Calculated properties

We ran r²SCAN+rVV10 on Bi₂MgSrNa₂ in Pmc2₁ (evaluated at temperature T = 300 K) and found that its phononic part of the thermal conductivity is 0.85 W m-1 K-1, its lattice contribution to thermal conductivity in the isotopically pure limit is 0.86 W m-1 K-1, its κ_ph with boundary scattering for 100 nm grains is 0.64 W m-1 K-1, its lattice thermal diffusivity α_L is 0.65 mm²/s, its constant-volume heat capacity is 1.31 MJ/(m³ K) and its heat-capacity-weighted relative anharmonic linewidth (% of phonon frequency) is 3.2.
When Ca3AsN in Pnma (at 300 K) is calculated with r²SCAN, the cubic anharmonic force as a percentage of the harmonic force at classical thermal displacements is 15, the percentage share of four-phonon interactions in the scattering of heat-conducting phonons is 14 and the Wigner coherence term as a percentage of total κ_L is 17.
We ran r²SCAN on Ba3Ta5O15 in P4/mbm and found that its ΔH_f is -3.27 eV/atom.
When GeIrTe in P2₁/c is calculated with r²SCAN, the average on-site force constant of Ge is 192 N/m, the average on-site force constant of Ir is 270 N/m and the average on-site force constant of Te is 191 N/m.
We ran r²SCAN on MgTiF6 in R-3 and found that its specific heat at constant volume at 298 K is 0.861 J/(g K).
We ran r²SCAN + SOC on electron carriers in SrBa₄F₁₀ in I4/m and found that its thermoelectric power (TEP) at 600 K with doping of 1e+18 per cubic centimetre is -501 μV K⁻¹, its thermoelectric power (TEP) at 600 K with doping of 1e+19 per cubic centimetre is -305 μV K⁻¹, its thermoelectric power (TEP) at 600 K with doping of 1e+20 per cubic centimetre is -131 μV K⁻¹ and its thermoelectric power (TEP) at 600 K with doping of 1e+21 per cubic centimetre is -52 μV K⁻¹.
When Cs2CoSiO4 in Cmc21 is calculated with r²SCAN+U, the mean atomic volume is 18.6 Å³/atom. When it is measured, the volume is 18.46 Å³/atom (diffraction).
When SnMg₂O₄ in Pbam (evaluated at temperature T = 300 K) is calculated with r²SCAN, the phonon frequency below which 50% of the heat is carried is 93 cm^-1 and the phonon frequency below which 90% of the heat is carried is 285 cm^-1.
When electron carriers in GaInZnO₄ in R3m is calculated with r²SCAN + SOC, the thermoelectric power (TEP) at 900 K with doping of 1e+18 per cubic centimetre is -449 μV K⁻¹, the thermoelectric power (TEP) at 900 K with doping of 1e+19 per cubic centimetre is -256 μV K⁻¹ and the thermoelectric power (TEP) at 900 K with doping of 1e+20 per cubic centimetre is -97 μV K⁻¹.
When valence-band holes in TiBa₂Se₂S₂ in I4/mmm is calculated with HSE06 + SOC, the thermoelectric power (TEP) at 900 K with doping of 1e+18 per cubic centimetre is -123 μV K⁻¹, the thermoelectric power (TEP) at 900 K with doping of 1e+19 per cubic centimetre is 7 μV K⁻¹, the thermoelectric power (TEP) at 900 K with doping of 1e+20 per cubic centimetre is 261 μV K⁻¹ and the thermoelectric power (TEP) at 900 K with doping of 1e+21 per cubic centimetre is 149 μV K⁻¹.
We ran HSE06 + SOC on electron carriers in B1 ScAs and found that its thermoelectric power (TEP) at 600 K with doping of 1e+18 per cubic centimetre is -10 μV K⁻¹, its thermoelectric power (TEP) at 600 K with doping of 1e+19 per cubic centimetre is -10 μV K⁻¹, its thermoelectric power (TEP) at 600 K with doping of 1e+20 per cubic centimetre is -11 μV K⁻¹ and its thermoelectric power (TEP) at 600 K with doping of 1e+21 per cubic centimetre is -16 μV K⁻¹.
When NbLi₈O₆ in P1̄ is calculated with r²SCAN and HSE06, the optical permittivity ε_opt is 3.29, the ε_ionic is 9.81, the optical index n is 1.81, the double refraction is 0.022, the normal-incidence reflectivity from ε_∞ is 0.084 and the electronic polarizability α_e is 13.4 Å³ per formula unit.